Formula; Symmetry; System; Method; Remark; Result; experimental value
Sc₇C₂Cl₁₀; C2/m; -; DFT (r2SCAN); -; "volumetric mass density 2.97 g/cm3; energy relative to the most stable decomposition products 4 meV per atom; crystal binding energy relative to isolated atoms 5.03 eV/atom; D(E_F) 0.23 per eV per atom"; -
AgBSe2; I-42d; -; full matrix elements in PBEsol, on HSE06's bands; -; electron mobility μ_e (full matrix elements) 210 cm² V⁻¹ s⁻¹; -
MoTmO₄; C2/c; -; DFT (r2SCAN); -; compression modulus 175 GPa; -
tetragonal NbDyO₄; -; -; hybrid DFT (HSE06); 4f levels left out; computed min. direct gap 5.64 eV; NbDyO4 (monoclinic fergusonite, C2/c): band gap = 4.9 eV (powder, 300 K, diffuse reflectance)
RhPd2Be3; P4/mmm; -; DFT (r2SCAN); -; "median-to-maximum ratio of the plasma frequencies along the three principal axes 1; solar absorptance of a flat surface 40 %; visible light transmission (VLT) at 10 nm film thickness 24 %; plasmonic quality factor −ε_1/ε_2 at 633 nm 0.10; spectral reflectance at 633 nm 56 %; reflectivity difference ΔR between polarisations at λ = 633 nm 0 points"; -
InSbSe; Pm; -; Boltzmann equation in r2SCAN+rVV10; -; "off-diagonal share of the lattice thermal conductivity at room temperature from r2SCAN Boltzmann transport 0.87 %; ratio of maximum to minimum directional lattice thermal conductivity at room temperature from the Boltzmann transport equation with the r2SCAN functional 8.04; minimum principal component of κ_ph(300 K) from the BTE at the r²SCAN level 0.87 W/mK; mean relative phonon linewidth at room temperature (BTE, r2SCAN) 0.94 %; BTE-calculated mean phonon thermal conductivity κ_ph at room temperature using the r²SCAN functional 3.30 W/mK"; -
Y4BS3; Cmmm; -; DFT (r2SCAN); -; minimum over directions of the phonon-limited resistivity ρ at room temperature (r2SCAN, with SOC correction if any) 22.93 μΩ-cm; -
Sc5Pt3; P63/mcm; -; DFT (r2SCAN); -; formation enthalpy -1.09 eV/atom; -
La3NS3; Pnma; -; DFT (r2SCAN); -; compression modulus 54 GPa; -
Hf₃P; P4₂/n; -; DFT (r2SCAN); -; "volumetric mass density 12.47 g/cm3; energy relative to the most stable decomposition products -38 meV per atom; crystal binding energy relative to isolated atoms 6.48 eV/atom; D(E_F) 0.54 per eV per atom"; -
Zn₉Pd₄; I4̄2m; -; r2SCAN, for the best-conducting or the mean polarisation; -; lowest plasmon energy (best-conducting or mean polarization) 13.01 eV; -
Al₄GaCuSe₈; P4̄2m; -; hybrid DFT (HSE06); -; computed min. direct gap 2.22 eV; -
Li2FeSiO4; Pmn21; -; r2SCAN+U; -; wavenumber of the lowest optical phonon at the Γ point 116 cm^-1; -
Rb2Ba(CO3)2; R-3m; -; r2SCAN+rVV10; -; "shear modulus of elasticity 15 GPa; Young's modulus 41 GPa"; -
monoclinic BiSrO₃; -; temperature: 300, bands: hse06, carriers: holes, doping: 19; strained cells' stresses (r2SCAN); -; input longitudinal modulus for the AMSET calculation 196 GPa; -
CdHg₂Te₃; Cc; temperature: 600, bands: hse06; Boltzmann transport at a constant relaxation time (r2SCAN's bands fitted to HSE06's, with spin-orbit coupling); -; Seebeck coefficient S at 600 K and zero doping -136 μV/K; -
AuTb₃O₆; P1̄; -; r2SCANh, of the electrons alone, at long wavelengths; -; "refractive index anisotropy (Δn) 0.285; refractive index 2.107"; -
UPu6O12; R-3; -; DFT (r2SCAN); -; formation enthalpy -3.57 eV/atom; -
Na5Co3F12; P-62m; -; Boltzmann equation in r2SCAN+U; -; "wave-like tunneling fraction of the lattice thermal conductivity at room temperature from the Boltzmann transport equation with r2SCAN+U 30.38 %; r2SCAN+U average phonon linewidth-to-frequency ratio at room temperature 6.1 %"; -
AuCsP; Cmce; -; r2SCAN+rVV10; -; formation enthalpy -0.59 eV/atom; -
OsK₄O₆; R3̄c; -; Boltzmann equation in r2SCAN; -; "off-diagonal share of the lattice thermal conductivity at room temperature from r2SCAN Boltzmann transport 19.38 %; lattice thermal conductivity anisotropy κ_max/κ_min at room temperature (r2SCAN) 1.4; r2SCAN phonon thermal conductivity κ_ph in the direction of poorest heat conduction at room temperature 1.02 W/mK; mean relative phonon linewidth at room temperature (r2SCAN) 5.0 %; BTE-calculated mean phonon thermal conductivity κ_ph at room temperature using the r²SCAN functional 1.16 W/mK"; -
perovskite ScGdO₃; -; -; PBE0; -; electronic band gap at the PBE0 level 6.95 eV; -
La2Cu4Zn5; Fmmm; -; phonons alone in r2SCAN, at 300 K; -; "conduction-electron mean free path at room temperature calculated with r2SCAN plus any correction for spin-orbit interaction 5.5 nm; r2SCAN electron-phonon resistivity at room temperature, SOC-corrected where applicable 32.30 μΩ-cm"; -
spinel In₅CuS₈; -; -; DFT (r2SCAN); -; formation enthalpy -0.74 eV/atom; -